First-principles data

| formula | symmetry | case | functional | remark | result | measured |
|---|---|---|---|---|---|---|
| Al1 B1 In2 N4 | I-4 | zinc at the indium position (ZnIn) (site 2 of 2), 1/10 substitution | GGA-PBEsol | doubtful: the moment doesn't fit the electron count, so bands are partly filled on this k-mesh | computed widest gap near the Fermi level 1.335 eV; computed gap between filled and empty levels 0.000 eV | - |
| Sc6InGa2N9 | P-31m | - | GGA-PBE | - | electron effective mass 0.46 m_e | - |
| Ge1 Si5 Sn2 | P-42m | - | r²SCAN | - | lattice constant a 5.734 Å; lattice constant c 5.780 Å | - |
| NaHfGa8 | C2/m | - | GGA-PBE | doubtful: it includes the strain energy of another functional's geometry | formation energy -0.1 eV/atom | - |
| Al1 N2 Sc1 | Pmmn | - | DFT-LDA | doubtful | static dielectric constant 41 | - |
| Mg4SnGeSi2N8 | P1 | - | GGA-PBEsol | - | static dielectric constant 9 | - |
| Mg2 Te5 Zn3 | Cm | silver at the zinc position (AgZn) (site 3 of 3), 1/9 substitution | DFT-LDA | doubtful | net spin moment of the cell 0.298 μB; largest spin moment on one atom 0.056 μB | - |
| Br6 Cd1 Cs2 Hg1 | Fm-3m | - | PET-OMat-S (machine-learned potential) | - | volume 36 Å³/atom | - |
| α-quartz-type CO2(0001) slab | - | t_film = 7.7 Å | HSE06@PBE | - | electron affinity 3.0 eV | - |
| Co2 Ni1 Si6 | P-3m1 | zinc at the nickel position (ZnNi), 1/4 substitution | GGA-PBEsol | doubtful | density of states within about 0.4 eV of the Fermi level 0.214 states/eV per atom | - |
| zinc-blende AlN | - | - | PET-OMat-S (machine-learned potential) | - | bulk modulus 190 GPa | AlN (wurtzite, P63mc): bulk modulus 207.9 GPa |
| Te2 Zr1 | P-3m1 | 2D sheet, 2-layer stack | PBE+D3(BJ) | - | work function 4.9 eV | - |
| HfZrN2 | P4/mmm | under +1% of biaxial strain in the (001) plane | GGA-PBEsol | - | lattice constant a 3.232 Å; lattice constant c 4.507 Å | - |
| Ga2 H2 Sr1 | P-3m1 | - | PBE+rVV10L | - | computed band gap 0.0 eV | - |
| Sb4 Se3 Te3(010) slab | C2/m | t_film = 8.3 Å | HSE | - | electron affinity 3.9 eV | - |
| Pd1 Pt1 Si2(100) slab | Pmn2_1 | t_film = 3.6 Å | revPBE | doubtful: it includes the strain energy of another functional's geometry | surface energy 1.1 J/m2 | - |
| I1 P1 Pt1 | P3m1 | 2D sheet, 2-layer stack | PBE+D3(BJ) | - | cleavage energy 0.8 J/m2 | - |
| BiPd | P63/mmc | (11-20) surface, 4.3 Å film | GGA-PBE | - | surface energy 0.5 J/m2 | - |
| TeSe | P3221 | neutral Cu interstitial, 24-atom cell, Se-rich | r2SCAN+rVV10 | doubtful: it includes the strain energy of another functional's geometry | formation energy 1.2 eV | - |
| Al2 Ga3 P1 Sb4(100) slab | Imm2 | t_film = 8.5 Å | GGA-PBE | doubtful: it includes the strain energy of another functional's geometry | surface energy 0.5 J/m2 | - |
| Al1 As1 In1 P1(11-20) slab | R3m | t_film = 10.1 Å | PET-OMat-S+D3(BJ) (machine-learned potential) | - | surface energy 0.8 J/m2 | - |
| Ge1 N4 Si2 | Pm | carbon at the nitrogen position (CN) (site 4 of 8), x_C = 12.5% | PBE+D3(BJ) | - | net spin moment of the cell 1 μB; largest spin moment on one atom 0.536 μB | - |
| Al2 Cu1 Ir1 | P6_3mc | - | GGA-PBE | - | density of states within about 0.4 eV of the Fermi level 0.409 states/eV per atom | - |
| CaGa | Cmcm | (100) surface, 5.9 Å film | GGA-PBEsol | - | density of states within about 0.2 eV of the Fermi level 0.425 states/eV per atom | - |